crystal & space group & case & theory & remark & result & experiment \\
\hline
InBiTa2O8 & P-1 & -1.6% biaxial strain in the (001) plane & hybrid DFT (HSE06) & - & first-shell Bi bond distance (max.) 2.841 Å; perpendicular strain ε$_{⊥}$ along the (001) normal 1.509 % & - \\
monoclinic ordered BaSi$_{0.5}$Ge$_{0.5}$O$_{3}$ & #4 & - & hybrid DFT (HSE06) & - & atomic volume 17 A^3/atom & - \\
tetragonal CS$_{3}$Sc$_{4}$ & #139 & - & N12 & - & atomic volume 16 A^3/atom & - \\
rhombohedral C$_{2}$CsGaS$_{6}$ & #148 & - & mBJ & - & m$_{e}$* 0.91 mₑ & - \\
cubic ordered Sr$_{0.25}$Ca$_{0.75}$O & #221 & (001)-plane biaxial strain: +3%, cell clamped out of plane & DFT-PBEsol & - & energy difference ΔE with respect to the unstrained lattice 18.76 meV per atom; ⟨σ$_{∥}$⟩ (tension positive) 6.613 GPa & - \\
orthorhombic AlMg$_{6}$Zn & #38 & - & DFT (r2SCAN) & - & ΔE$_{f}$ 0.0 eV/atom & - \\
cubic ordered Cd$_{0.25}$Zn$_{0.75}$Se & #215 & - & hybrid DFT (HSE06) & - & theoretical min. direct gap 2.059 eV & Cd0.25Zn0.75Se (alloy, F-43m): band gap 2.46 eV (film, 15 K, photoluminescence) \\
GaAl3 & C2/m & - & DFT-PBEsol & - & density of states N(E) averaged over approximately E$_{F}$ ± 0.2 eV 0.401 states/eV per atom; mean carrier speed at the Fermi energy 12.39 10⁵ m/s; intraband plasma frequency ω$_{p}$ (isotropic average) 11.93 eV; orientation-averaged ρλ product 5.318 10⁻¹⁶ Ω m² & - \\
tetragonal ordered KCaP$_{0.5}$As$_{0.5}$ & #99 & - & MACE-MPA-0+D3(BJ) (machine-learned potential) & - & compression modulus 29 GPa & - \\
rhombohedral CrF$_{6}$Zn & #148 & ε_[0001] = +1.2%, uniaxial & PBEsol+U & - & net spin moment 0.2 μB/atom & - \\
scheelite-type HfO$_{4}$Si & - & (110)-plane biaxial strain: +2.4%, cell clamped out of plane & DFT-PBEsol & without LO-TO splitting & maximum zone-center phonon frequency (no LO-TO splitting) 837 1/cm & unstrained HfO4Si (I41/amd): highest zone-centre phonon 1018 cm⁻¹ (Raman spectroscopy) \\
tetragonal Cu$_{3}$Hg$_{2}$In$_{3}$Te$_{8}$ & #81 & - & r2SCAN+rVV10+SOC & doubtful: it includes the strain energy of another functional's geometry & ΔE$_{f}$ -0.3 eV/atom & - \\
tetragonal As$_{6}$GeHf$_{4}$Pb & #121 & - & hybrid DFT (HSE06) & - & density of states N(E) averaged over approximately E$_{F}$ ± 0.4 eV 0.347 states/eV per atom; Γ-point frequency of the computational cell's topmost phonon branch 251.6 1/cm; mixing energy relative to Hf$_{2}$GeAs$_{3}$ and Hf$_{2}$PbAs$_{3}$ in the P-4m2 structure 21.09 meV per atom & - \\
tetragonal Ca$_{2}$Hf$_{2}$O$_{7}$Sr & #139 & - & DFT (r2SCAN) & without LO-TO splitting & maximum zone-center phonon frequency (no LO-TO splitting) 761 1/cm & - \\
SnSiO4 & P2/c & - & rVV10 & - & m$_{e}$* 0.29 mₑ & - \\
rhombohedral Au$_{2}$LaPd & #160 & - & r2SCAN+D3(BJ)-ATM & - & ΔE$_{f}$ -0.7 eV/atom & - \\
SrZnSn & P63/mmc & - & r2SCAN-L & doubtful: it includes the strain energy of another functional's geometry & ΔE$_{f}$ -0.6 eV/atom & - \\
monoclinic S$_{6}$Sn$_{2}$Ti & #12 & - & vdW-DF2 & without LO-TO splitting & maximum zone-center phonon frequency (no LO-TO splitting) 304 1/cm & - \\
orthorhombic CoGa$_{2}$Y & #63 & - & DFT (r2SCAN) & - & mass per unit volume 6.958 g/cm3; average nearest-neighbor distance 2.548 Å; unit cell dimension a 4.003 Å; cell length b 10.18 Å; c lattice constant 6.733 Å; average distance from the Ga site to its 12 nearest neighbors 2.893 Å & - \\
orthorhombic Cu$_{2}$S$_{2}$SnTe$_{2}$Zn & #42 & P = 8 GPa & DFT (r2SCAN) & without LO-TO splitting & maximum zone-center phonon frequency (no LO-TO splitting) 340 1/cm & - \\
tetragonal AgAlS$_{4}$Sn & #82 & - & DFT (r2SCAN) & - & theoretical min. direct gap 2.200 eV & - \\
monoclinic AgAlMnTe$_{3}$ & #8 & - & DFT-PBEsol & not the ground state & compression modulus 47 GPa & - \\
pyrite-type RuTe$_{2}$ & - & - & DFT (LDA) & - & atomic volume 21 A^3/atom & volume 21.75 Å³/atom (diffraction) \\
monoclinic AgAu$_{4}$Ba$_{2}$MgZn$_{4}$ & #12 & - & DFT (r2SCAN) & - & ΔE$_{f}$ -0.5 eV/atom & - \\
tetragonal ordered SrCdSi$_{0.5}$Ge$_{0.5}$ & #99 & lattice fixed to that of Sr$_{2}$Mg$_{2}$SiGe & WC & - & density of states N(E) averaged over approximately E$_{F}$ ± 0.2 eV 0.213 states/eV per atom & - \\
orthorhombic ordered Sr$_{0.5}$Ca$_{0.5}$SnO$_{3}$ & #44 & - & DFT-PBEsol & - & atomic volume 13 A^3/atom & - \\
MoWAu8 & Cmmm & - & EAM (force field) & - & atomic volume 17 A^3/atom & - \\
tetragonal AgNb$_{8}$ & #139 & -0.5% isotropic strain within the (001) plane & DFT (r2SCAN) & without LO-TO splitting & maximum zone-center phonon frequency (no LO-TO splitting) 228 1/cm & - \\
hexagonal Mo$_{2}$NbSe$_{2}$Te$_{4}$ & #187 & - & hybrid DFT (HSE06) & - & theoretical band gap 0.0 eV & - \\
monoclinic Be$_{2}$MgS$_{3}$ & #9 & - & DFT-PBEsol & - & atomic volume 17 A^3/atom & - \\
Cu7Co & Fm-3m & - & MACE-MPA-0 (machine-learned potential) & not the ground state & atomic volume 12 A^3/atom & - \\
monoclinic BrFrITl & #10 & - & DFT (r2SCAN) & doubtful & hole conductivity effective mass (directional harmonic mean) 1.136 mₑ & - \\